First-principles data

GeMn2O4 [Fd-3m] | SevenNet-l3i5 (machine-learned potential) (remark: not the ground state) | bulk modulus B: 159 GPa; vs experiment: GeMn2O4 (olivine, Pnma): bulk modulus = 123 GPa (powder, 300 K, high-pressure synchrotron x-ray diffraction)
NbSiO4 [Cmmm] | SevenNet-l3i5 (machine-learned potential) | bulk modulus B: 264 GPa
Rh | PBEsol (remark: doubtful) | bulk modulus B: 298 GPa; vs experiment: bulk modulus = 269 GPa
ZrSiS [P4/nmm] | PBE | bulk modulus B: 126 GPa; vs experiment: bulk modulus = 141 GPa (tetragonal PbFCl-type, high-pressure synchrotron XRD)
Li6SnWS8 (lithium tin tungsten sulfide) [P-42m] | PBE | bulk modulus B: 9 GPa
LiZr2NiIn intermetallic [Cmmm] | PBE | bulk modulus B: 76 GPa
rock-salt KH | rev-vdW-DF2 | bulk modulus B: 15 GPa; vs experiment: bulk modulus = 15.6 GPa (powder, high-pressure X-ray diffraction)
Sc6InN7 (scandium indium nitride) [C2/m] | PBEsol | bulk modulus B: 208 GPa
ordered Ta0.5Nb0.5Bi [Imm2] | LDA | bulk modulus B: 131 GPa
Al3PAs2 [I-4m2] | r2SCAN+rVV10 | bulk modulus B: 83 GPa
Pb2SSe [C2/m] | PET-OMat-S (machine-learned potential) | bulk modulus B: 49 GPa
Cu3Co2Ni3 intermetallic [P-4m2] | EAM (force field) | bulk modulus B: 159 GPa